We ran DFT (PBEsol) on half-Heusler YAuSn (F-43m) and found that its longitudinal speed of sound in a polycrystal is 4.048 km/s, its transverse speed of sound in a polycrystal is 2.204 km/s and its elastic Debye temperature is 252.5 K.
When Zn3MgO4 (Amm2) is calculated with PBE0@PBE, the calculated smallest direct gap is 3.863 eV. In the lab, Mg0.25Zn0.75O (alloy, wurtzite, P63mc) shows a band gap of 3.8 eV (film, 300 K, optical absorption).